Computed values

crystal; space group; system; theory; result; observed
InGeO2; R-3m, no. 166; (11-20) facet; DFT-r2SCAN; E_vac − E_F 5.22 eV; -
2H-CuFeO2; P63/mmc; -; r2SCAN+U; volume 11.5 Å³ per atom; volume 11.42 Å³/atom (diffraction)
Zr8C2O; C2/m, no. 12; (110) facet; DFT-r2SCAN; specific surface energy 1.87 J m-2; -
V2CuC; P6_3/mmc, no. 194; neutral carbon monovacancy, C-rich chemical potentials; DFT-r2SCAN; formation energy E_f 2.54 eV; -
Na2NiO3; C2/m; (10-1) surface, no spin; DFT-r2SCAN; ionisation energy 4.48 eV; -
Sr2Ta2O7; Fd-3m, no. 227; -; DFT-r2SCAN; volume 13.7 Å³ per atom; Sr2Ta2O7 (Cmc21): volume 13.84 Å³/atom (diffraction)
Ge4SiSe6; Cc, no. 9; gallium dopant on a germanium site; r2SCAN+rVV10, against HSE06's band edges; "deepest defect transition level, from the nearer of the VBM and CBM 0.62 eV; donor level below the CBM 1.07 eV; acceptor level position above E_v 0.62 eV; classical capture barrier 0.11 eV; E_peak of the acceptor emission 0.55 eV"; -
Na4Ti5O12; P-3; -; DFT-r2SCAN; net magnetization 0.00 μB per atom; -